crystal  space group  method  volume per atom [Å3/atom]  measured
In$_4$Ag$_4$Ti$_3$Zr  P$\bar{4}$3m  DFT (PBEsol)  20.8  -
MoTa$_2$Nb$_3$  Amm2  DFT (PBEsol)  17.1  -
AlSiP  P3m1  DFT (r2SCAN)  20.5  -
InNaS  Cmcm  HISS  25.1  -
PbCdAg$_2$O$_4$  I$\bar{4}$2m  MACE-MPA-0 (machine-learned potential)  17.9  -
Cs2SnHgBr6  R-3  DFT (r2SCAN)  37.0  -
SrSn5Te6  C2/m  DFT (r2SCAN)  33.5  -
Ru$_5$W  P$\bar{6}$2m  hybrid DFT (HSE06)  13.6  -
AuKSe  Cmcm  DFT (r2SCAN)  30.0  volume = 29.27 Å³/atom (diffraction)
AuLaO$_2$  R$\bar{3}$m  N12  18.9  -
AlVNb  Imma  DFT (r2SCAN)  15.6  -
Sn$_3$IrLa  I4mm  DFT (PBEsol)  24.7  -